Compound	Symmetry	Method	Volume [Å³/atom]	experimental value
Nb2W2S6TeSe	Pm	vdW-DF-cx	19.7	-
MgS	#186	DFT-PBEsol	22.5	MgS (Fm-3m): volume 17.61 Å³/atom (diffraction)
Y2CO	#166	DFT-PBEsol	14.9	-
Ca2Sr3O5	#12	rigid-ion Morse (force field)	15.6	-
Y2ZnCu	Fm-3m	PET-MAD-S 1.6 (machine-learned potential)	21.7	-
LiTi	#221	SevenNet-0 (machine-learned potential)	13.9	-
In	#139	DFT-PBE	27.4	volume 26.02 Å³/atom (diffraction)
Hf3WO8	P1	DFT-PBE	11.5	-
tetragonal perovskite TiPbO3	-	DFT-PBE	14.1	volume 12.62 Å³/atom (298 K, diffraction)
AgCuBr2	P3m1	DFT-PBE	27.0	-
Al2TiLa3O9	#164	SevenNet-0 (machine-learned potential)	11.5	-
SrSnO3	Imma	rigid-ion Morse (force field)	13.4	SrSnO3 (Pnma): volume 13.13 Å³/atom (diffraction)
InAlN2	P3m1	DFT-PBE	13.2	-
Ba2NiWO6	Fm-3m	DFT-r2SCAN	13.2	volume 13.11 Å³/atom (diffraction)
Ga2CrNb5	#115	DFT-PBEsol	16.0	-
MnTiSrBaO6	#47	DFT-PBEsol	11.7	-